DFT results

AlRuCrHf (F-43m, no. 216), (111) plane strained biaxially by +1.6%
functional: r2SCANh
highest spin moment of any atom: 3.431 μ_B

CoRh5 (P2/m, no. 10), UUD spin structure
functional: r2SCAN meta-GGA
highest spin moment of any atom: 2.274 μ_B

MnK2Br4 (I4/mmm, no. 139), at the lattice parameters of Rb2MnBr4
functional: DD-RSH-CAM
highest spin moment of any atom: 4.696 μ_B

SnCoAg2S4 (I-4, no. 82)
functional: HSE06 hybrid DFT
highest spin moment of any atom: 2.575 μ_B

BiRhBaO6 (P-31c, no. 163)
functional: r2SCAN meta-GGA
highest spin moment of any atom: 1.070 μ_B
energy relative to the P312 ordering: -2.059 meV per atom

AgFe2Se2 (I4/mmm, no. 139)
functional: HSE06 hybrid DFT
highest spin moment of any atom: 3.006 μ_B

Cu3MnSe2S2 (Cmm2)
functional: HSE06 hybrid DFT
highest spin moment of any atom: 3.232 μ_B

CrCaF6 (R-3, no. 148)
functional: BEEF-vdW
highest spin moment of any atom: 1.908 μ_B

Ta2NiBr12 (P-1, no. 2)
functional: r2SCANh
highest spin moment of any atom: 1.590 μ_B

Ca2RhZnO6 (C2/m)
functional: LAK
highest spin moment of any atom: 1.459 μ_B

MoKCs2Br6 (Fm-3m, no. 225)
functional: HSE06 hybrid DFT
remark: doubtful: two programs disagree under PBEsol
highest spin moment of any atom: 2.556 μ_B

CaCuF6 (C2/m)
functional: HSE06 hybrid DFT
highest spin moment of any atom: 0.543 μ_B

FeBaSeO6 (C2, no. 5), UUDD spin arrangement
functional: HSE06 hybrid DFT
highest spin moment of any atom: 1.894 μ_B
total energy with respect to the ferromagnetically initialised state: 6.609 meV per Fe atom

ULi3O4 (Pmmm, no. 47)
functional: PBEsol+U+SOC
highest spin moment of any atom: 0.710 μ_B
maximum absolute m_orb over all atomic sites: 0.979 μ_B

VTe2 (P63mc), at 2 GPa
functional: rev-vdW-DF2
remark: doubtful
highest spin moment of any atom: 0.631 μ_B
magnetocrystalline anisotropy K per atom (K > 0 for an easy axis): -0.128 meV per atom
K_MCA (> 0 for an easy axis): -0.863 MJ/m³

FeCaOTe (P2_1/m, no. 11), (001) plane strained biaxially by +1%
functional: B3PW91
highest spin moment of any atom: 3.494 μ_B

V2La5O12 (C2/m, no. 12), ferromagnetic order
functional: mBEEF
highest spin moment of any atom: 0.574 μ_B

CrRbTeO6 (P312, no. 149)
functional: r2SCAN+SOC
highest spin moment of any atom: 1.153 μ_B
maximum absolute m_orb over all atomic sites: 0.005 μ_B

AlB2-type manganese diboride, +2.25% shear, axes [1-100] and [0001]
functional: HSE06 hybrid DFT
remark: doubtful: the result may have an error that comes from the set-up or the analysis
highest spin moment of any atom: 3.457 μ_B
measured: unstrained MnB2 (P6/mmm): ordered moment = 2.6 μB (for Mn, by neutron diffraction)

distrontium iridium tetroxide (P4/mmm, no. 123), (100) plane strained biaxially by -2%
functional: r2SCAN meta-GGA
highest spin moment of any atom: 1.663 μ_B
strain-induced change in total energy: 7.975 meV per atom
average in-plane stress (tensile positive): -3.733 GPa
measured: unstrained Sr2IrO4 (tetragonal layered perovskite, I41/acd): ordered moment = 0.36 μB (single crystal, for Ir, single-crystal neutron scattering)

FeLa2MgO6 (C2/m, no. 12), pressure: 6 GPa
functional: HSE06 hybrid DFT
highest spin moment of any atom: 1.910 μ_B

MnSnS3 (P2_1/m, no. 11), at the lattice parameters of CoMnS3
functional: HSE06 hybrid DFT
highest spin moment of any atom: 0.141 μ_B

VZn2Se4 (I-4, no. 82)
functional: PBEsol+SOC
highest spin moment of any atom: 1.093 μ_B
maximum absolute m_orb over all atomic sites: 0.016 μ_B

nickel oxide (R-3m, no. 166), uniaxial strain ε = -0.75% along [1-100]
functional: PBEsol+SOC
highest spin moment of any atom: 1.259 μ_B
maximum absolute m_orb over all atomic sites: 0.121 μ_B
measured: unstrained NiO (NaCl type, rhombohedrally distorted, R-3m): ordered moment = 1.8 μB (for Ni)